Calculated properties

thorium digermanide (ThGe2) (space group I4_1/amd, tetragonal), (110) surface plane, d_slab = 7.1 Å by r²SCAN+SOC => WF 3.8 eV
TaP4(001) surface (space group C2/c, monoclinic), d_slab = 5.5 Å by DFT (PBEsol) => WF 4.9 eV
BaIn4, (100) film, about 7 Å thick, with Al for the outermost In by DFT (PBEsol) => WF 3.7 eV
Ta5NbC3N3 (space group Amm2), (010) surface, 9.1 Å film by DFT (PBEsol) => WF 4.4 eV
C40 tantalum disilicide(0001) surface (space group P6_222, hexagonal), d_slab = 6.6 Å by DFT (PBEsol) => WF 4.3 eV [observed: TaSi2 (P6222): work function 4.71 eV (298 K)]
Fe2As (space group P4/nmm), (001) surface, 11.6 Å film by DFT (PBEsol) => WF 4.0 eV
HfSn2TeSe5, isolated sheet by DFT (PBEsol) (remark: doubtful) => WF 5.5 eV
ordered Ta0.5Nb0.5N(100) surface (space group Amm2, orthorhombic), d_slab = 7.4 Å by PW91 => WF 4.3 eV
HfZrTaSe6, bismuth at the selenium position (next to 2 Ta and 1 Zr) in a sheet, substituted fraction x = 1/18 by DFT (PBEsol) (remark: doubtful) => WF 4.9 eV
Ag2CuAl(010) surface (space group Cm, monoclinic), d_slab = 5.9 Å by DFT-LDA => WF 4.4 eV
Li2CaSi(110) surface (space group P4/mmm, tetragonal), d_slab = 5.0 Å by PW91 => WF 3.1 eV
TiNbO4(001) surface (space group P2_1/c, monoclinic), d_slab = 7.6 Å by DFT (PBE) => WF 4.0 eV
SnSTe (space group P3m1, trigonal), isolated sheet, layer count 5 by r2SCAN meta-GGA (remark: doubtful) => WF 5.7 eV
CaBe2Ge2(100) surface (space group P4/nmm, tetragonal), d_slab = 3.9 Å by RPBE+D3 => WF 3.7 eV
NbC, (001) film, about 11 Å thick by MS2 => WF 3.6 eV
Ti4NbN5(001) surface (space group Immm, orthorhombic), d_slab = 15.0 Å by DFT-LDA => WF 3.1 eV
ordered Zr0.5Ti0.5Si(100) surface (space group Pmn2_1, orthorhombic), d_slab = 5.5 Å by DFT (PBE) => WF 4.0 eV
Ti3Nb(100) surface (space group I4/mmm, tetragonal), d_slab = 8.0 Å by DFT (PBE) => WF 4.0 eV
TiS (space group P63/mmc), (10-10) surface, 11.3 Å film by DFT (PBE) => WF 4.0 eV
Ga2SbAs (space group P4mm), sheet, 1 layer by DFT-LDA (remark: doubtful) => WF 4.9 eV
HfZrCN(11-20) surface (space group R3m, rhombohedral), d_slab = 4.9 Å by r2SCAN meta-GGA => WF 3.2 eV
LaNi2P2 (space group I4/mmm), (100) surface, 5.9 Å film by DFT-LDA => WF 4.0 eV
Nb2W2Mo (space group C2/m), (100) surface, 13.2 Å film by DFT (PBE) => WF 4.2 eV
vanadium diselenide (VSe2) (space group P-3m1, trigonal), isolated sheet, layer count 4 by DFT (PBEsol) (remark: doubtful) => WF 5.1 eV [observed: VSe2 (P-3m1): work function 5 eV (film, 1 layer, 300 K, synchrotron photoemission)]
CsCl-type ZrOs(110) surface, d_slab = 9.3 Å by r2SCAN meta-GGA => WF 4.4 eV
MgAl(11-20) surface (space group R-3m, rhombohedral), d_slab = 9.2 Å by PBE+rVV10L => WF 3.6 eV
Ge3C, film with its surfaces parallel to the (11-20) planes, around 7 angstroms thick, outermost germanium swapped out for tin by PW91 => WF 4.0 eV
ordered Zr0.5Hf0.5N(110) surface (space group P4/mmm, tetragonal), d_slab = 4.5 Å by DFT-LDA => WF 2.4 eV
divanadium nitride (V2N) (space group I4_1/amd, tetragonal), (110) surface plane, d_slab = 4.2 Å by DFT (PBEsol) => WF 3.8 eV
ordered W0.5Mo0.5Si2(101) surface (space group P4/mmm, tetragonal), d_slab = 8.9 Å by DFT (PBE) => WF 5.1 eV
bcc iron(110) surface, d_slab = 13.8 Å by DFT-LDA => WF 4.9 eV [observed: work function 5.12 eV ((110) face)]
B20 PtAl(001) surface, d_slab = 7.4 Å by DFT (PBEsol) => WF 4.5 eV